{"formula": "BPS4", "sg": "I-4", "case": "substitutional mercury on the boron site (Hg_B), 1 out of 5", "xc": "rSCAN", "calculated widest gap in the density of states around E_F [eV]": 2.620, "calculated occupied-unoccupied gap [eV]": 0.000, "measured": "undoped BPS4 (alloy, Ibam): band gap = 3.3 eV (UV-vis-NIR spectroscopy)"}
{"formula": "Ba2SrWO6", "sg": "R-3", "xc": "HSE06@PBE", "calculated widest gap in the density of states around E_F [eV]": 4.795, "calculated occupied-unoccupied gap [eV]": 4.795}
{"formula": "monoclinic KO3Cl", "xc": "HSE06+D3(BJ)", "calculated widest gap in the density of states around E_F [eV]": 7.208, "calculated occupied-unoccupied gap [eV]": 7.208, "measured": "band gap = 8.0 eV (reflection and photoemission yield spectra)"}
{"formula": "WSSe", "case": "isolated sheet", "xc": "DFT (LDA)", "calculated widest gap in the density of states around E_F [eV]": 1.878, "calculated occupied-unoccupied gap [eV]": 1.878}
{"formula": "ordered In0.75Ga0.25P", "sg": "R3m", "case": "neutral lithium interstitial (Li_i), 32-atom simulation cell", "xc": "DFT (LDA)", "calculated widest gap in the density of states around E_F [eV]": 0.424, "calculated occupied-unoccupied gap [eV]": 0.000, "measured": "In0.75Ga0.25P (P63mc): band gap = 1.6 eV (nanostructure, 10 K, photoluminescence assigned to band-to-band emission)"}
{"formula": "ZrSe2", "sg": "P-3m1", "case": "substitutional chlorine on the selenium site (Cl_Se), (0001)-oriented, in-plane biaxial strain of +0.75%, 1 of 18 sites doped", "xc": "PBE+D3(BJ)", "calculated widest gap in the density of states around E_F [eV]": 0.297, "calculated occupied-unoccupied gap [eV]": 0.000, "measured": "undoped ZrSe2 (P-3m1): band gap = 1.18 eV"}
{"formula": "KNaH2S2", "sg": "Pm", "case": "neutral potassium self-interstitial (K_i), 36-atom simulation cell", "xc": "DFT (PBE)", "calculated widest gap in the density of states around E_F [eV]": 2.928, "calculated occupied-unoccupied gap [eV]": 0.000}
{"formula": "WS2", "case": "neutral tungsten monovacancy (V_W) in a sheet, 36-atom simulation cell", "xc": "HSE06@PBE", "remark": "doubtful", "calculated widest gap in the density of states around E_F [eV]": 0.978}
{"formula": "Cr3AlO4Cl4", "case": "isolated sheet", "xc": "DFT (LDA)", "calculated widest gap in the density of states around E_F [eV]": 0.679, "calculated occupied-unoccupied gap [eV]": 0.679}
{"formula": "Ba2ScTaO6", "sg": "P4/mmm", "case": "neutral hydrogen interstitial (H_i), 30-atom simulation cell", "xc": "HSEsol", "calculated widest gap in the density of states around E_F [eV]": 1.680, "calculated occupied-unoccupied gap [eV]": 1.680, "net magnetic moment of the simulation cell (spin only) [μ_B]": 1, "maximum atom-resolved spin moment [μ_B]": 0.343, "measured": "undoped Ba2ScTaO6 (Fm-3m): band gap = 4.66 eV (powder, diffuse reflectance)"}
{"formula": "beta-Li3PO4", "sg": "Pmn21", "case": "substitutional arsenic on the phosphorus site (As_P), 1 out of 4", "xc": "DFT (r2SCAN)", "calculated widest gap in the density of states around E_F [eV]": 5.543, "calculated occupied-unoccupied gap [eV]": 5.543, "measured": "undoped Li3PO4 (Pnma): optical gap = 8.37 eV (single crystal, 78 K, optical absorption edge at K = 100 cm-1)"}
{"formula": "ScAlO3", "sg": "R3c", "xc": "r2SCAN0", "calculated widest gap in the density of states around E_F [eV]": 7.779, "calculated occupied-unoccupied gap [eV]": 7.779}
{"formula": "trigonal Se", "sg": "P3221", "xc": "r2SCAN+rVV10", "calculated widest gap in the density of states around E_F [eV]": 0.636, "calculated occupied-unoccupied gap [eV]": 0.636, "measured": "band gap = 1.84 eV (gray, helical chains)"}
{"formula": "Ga5AlPAs5", "sg": "P3m1", "xc": "hybrid DFT (HSE06)", "calculated widest gap in the density of states around E_F [eV]": 1.339, "calculated occupied-unoccupied gap [eV]": 1.339}
{"formula": "mixed-valence perovskite CsAuCl3", "xc": "DFT (r2SCAN)", "calculated widest gap in the density of states around E_F [eV]": 1.528, "calculated occupied-unoccupied gap [eV]": 0.530}
{"formula": "luzonite-type In0.25Ga0.75As", "case": "neutral indium monovacancy (V_In), 32-atom simulation cell", "xc": "HSEsol", "remark": "doubtful: the moment doesn't fit the electron count, so bands are partly filled on this k-mesh", "calculated widest gap in the density of states around E_F [eV]": 0.472, "calculated occupied-unoccupied gap [eV]": 0.000, "net magnetic moment of the simulation cell (spin only) [μ_B]": 0.750, "maximum atom-resolved spin moment [μ_B]": 0.076, "measured": "In0.25Ga0.75As (alloy, F-43m): band gap = 1.18 eV (film, strained on GaAs, optical measurement)"}
{"formula": "2H beta-GaSe", "xc": "PBE+D3(BJ)", "calculated widest gap in the density of states around E_F [eV]": 0.862, "calculated occupied-unoccupied gap [eV]": 0.862, "measured": "band gap = 2.04 eV (hexagonal)"}
{"formula": "Ca2Pt3O8", "sg": "R-3m", "xc": "PBE0", "calculated widest gap in the density of states around E_F [eV]": 3.725, "calculated occupied-unoccupied gap [eV]": 3.725}
{"formula": "Ga6Al2P7As", "sg": "P3m1", "case": "neutral phosphorus-on-gallium antisite (P_Ga) (site 2 of 6), 48-atom simulation cell", "xc": "HSE06@PBE", "remark": "doubtful", "calculated widest gap in the density of states around E_F [eV]": 0.603}
{"formula": "ordered Ga0.5Al0.5N", "sg": "P3m1", "xc": "PBEsol+U", "calculated widest gap in the density of states around E_F [eV]": 2.415, "calculated occupied-unoccupied gap [eV]": 2.415}
{"formula": "InGaPAs", "sg": "Pmm2", "xc": "HSE06@PBE", "calculated widest gap in the density of states around E_F [eV]": 0.957, "calculated occupied-unoccupied gap [eV]": 0.957}
{"formula": "Mg2CdZn3O6", "sg": "P3m1", "xc": "LAK", "calculated widest gap in the density of states around E_F [eV]": 1.133, "calculated occupied-unoccupied gap [eV]": 1.133}
{"formula": "γ-Sn3N4", "case": "neutral nitrogen monovacancy (V_N), 28-atom simulation cell", "xc": "hybrid DFT (HSE06)", "calculated widest gap in the density of states around E_F [eV]": 0.888, "calculated occupied-unoccupied gap [eV]": 0.000, "measured": "undoped Sn3N4 (γ, spinel, Fd-3m): band gap = 1.55 eV"}
{"formula": "ordered Ge0.25Si0.75O2", "sg": "C2", "case": "neutral oxygen self-interstitial (O_i), 24-atom simulation cell", "xc": "DFT (PBE)", "calculated widest gap in the density of states around E_F [eV]": 3.850, "calculated occupied-unoccupied gap [eV]": 3.850}
{"formula": "Ge2SnSiO8", "sg": "P1", "xc": "HSE06@PBE", "calculated widest gap in the density of states around E_F [eV]": 5.187, "calculated occupied-unoccupied gap [eV]": 5.187}
{"formula": "YScAlN3", "sg": "P3m1", "case": "neutral yttrium monovacancy (V_Y), 24-atom simulation cell", "xc": "DFT (PBEsol)", "calculated widest gap in the density of states around E_F [eV]": 0.686, "calculated occupied-unoccupied gap [eV]": 0.000}
{"formula": "SnGe4STe4", "sg": "Cm", "case": "Se substituting for Te (site 2 of 4), 1 in 12", "xc": "HSE06@PBE", "calculated widest gap in the density of states around E_F [eV]": 0.863, "calculated occupied-unoccupied gap [eV]": 0.863}
{"formula": "ordered Hf0.5Zr0.5O2", "sg": "P21/m", "case": "neutral zirconium monovacancy (V_Zr), 24-atom simulation cell", "xc": "DFT (PBEsol)", "remark": "doubtful", "calculated widest gap in the density of states around E_F [eV]": 3.791}
{"formula": "ordered K0.2Na0.8Cl", "sg": "C2/m", "xc": "PBE0@PBE", "calculated widest gap in the density of states around E_F [eV]": 7.180, "calculated occupied-unoccupied gap [eV]": 7.180}
{"formula": "ordered Sn0.6Si0.4", "sg": "Cm", "xc": "mBJ", "calculated widest gap in the density of states around E_F [eV]": 0.546, "calculated occupied-unoccupied gap [eV]": 0.546}
{"formula": "Ba3Ti2SnO9", "sg": "Cmm2", "case": "substitutional nitrogen on the oxygen site (N_O) (next to 2 Sn), x_N = 11.1%", "xc": "DFT (PBEsol)", "remark": "doubtful: the cell's symmetry or starting geometry may have kept it from a lower structure", "calculated widest gap in the density of states around E_F [eV]": 1.715, "calculated occupied-unoccupied gap [eV]": 0.000}
{"formula": "2H-ScCuO2", "sg": "P63/mmc", "case": "neutral O vacancy, 32-atom cell", "xc": "DFT (PBE)", "calculated widest gap in the density of states around E_F [eV]": 1.567, "calculated occupied-unoccupied gap [eV]": 1.567, "measured": "undoped ScCuO2 (phase not stated): optical gap = 3.3 eV"}